Formula  Symmetry  Method  Remark  Heat of formation [eV per atom]  experiment
Al2YLaO6  R32  DFT-PBE  -  -3.2  -
Co6WTa  P-6m2  DFT-PBE  -  -0.2  -
titanium monoantimonide (TiSb)  Fm-3m  DFT-PBEsol  -  -0.4  TiSb (P63/mmc): formation enthalpy = -140.6 kJ/mol (combustion calorimetry)
NiPtCoMn  Pmmm  SevenNet-0 (machine-learned potential)  -  -0.1  -
Cs2FI  R-3m  r2SCAN+D3(BJ)  doubtful: it includes the strain energy of another functional's geometry  -2.4  -
ZrCdH6  R-3m  DFT-PBEsol  -  0.0  -
NbTaAl2O8  Cm  WC  -  -3.0  -
Zr3HfO8  Pmmm  DFT-r2SCAN  -  -3.7  -
MoWSe4  P2_1/m  optB88-vdW  doubtful: it includes the strain energy of another functional's geometry  -0.5  -
SnZrPb2O6  P4/mmm  DFT-PBEsol  -  -2.0  -
Co3NiAl4  R3  DFT-PBEsol  -  -0.5  -
ZnCdMgS3  P3m1  DFT (LDA)  doubtful: it includes the strain energy of another functional's geometry  -1.0  -
Ru2WTi  P4/mmm  DFT-r2SCAN  -  -0.3  -
Zr3GeO8  I-42m  MACE-MPA-0 (machine-learned potential)  -  -3.1  -
AsTe2I  Pmma  DFT-PBEsol  -  -0.1  -
Sn3Pb4Te7  C2/m  MACE-MPA-0 (machine-learned potential)  -  -0.4  -
MnCoNiF6  P42nm  PBE+U  -  -2.6  -
EuGe2-type calcium disilicide  -  DFT-r2SCAN  -  -0.4  CaSi2 (C12, R-3m): formation enthalpy = -0.522 eV/atom (298 K)
Ni3Co3FePd  P4mm  DFT-PBE  -  0.0  -
Pd2ZrSrP2  R3m  PET-OMat-S (machine-learned potential)  -  -0.8  -
HfTiO4  I41/amd  DFT-PBEsol  -  -3.3  HfTiO4 (orthorhombic alpha-PbO2 type, disordered, Pbcn): formation enthalpy = -2034 kJ/mol, or -3.513 eV/atom (powder, 298 K, oxide-melt solution calorimetry with tabulated oxide enthalpies)
ZrHf5N6  C2/m  DFT-PBE  doubtful: it includes the strain energy of another functional's geometry  -1.7  -
HfTi3Si2Ge2  Pm  PET-OMAD-S (machine-learned potential)  -  -0.8  -
ZnSnS2  P4/mmm  DFT-PBE  -  0.0  -
Ru4Nb2TaTi  Amm2  DFT-PBE  doubtful: it includes the strain energy of another functional's geometry  -0.4  -
Sn6Re6Gd  P6/mmm  PBE+U  -  0.2  -
CdZnTe2  R3m  DFT-PBEsol  -  -0.4  -
Y2Ni8GaAl  Cmmm  DFT-PBE  doubtful: it includes the strain energy of another functional's geometry  -0.5  -
V4S7Se  R3m  DFT-PBEsol  doubtful: it includes the strain energy of another functional's geometry  -0.9  -
PbCuH3  Pm-3m  DFT-PBEsol  -  0.3  -
TiSnMn2O6  R3  LAK  doubtful: it includes the strain energy of another functional's geometry  -2.4  -
ZnRuAs2  R3m  MACE-MPA-0 (machine-learned potential)  -  0.1  -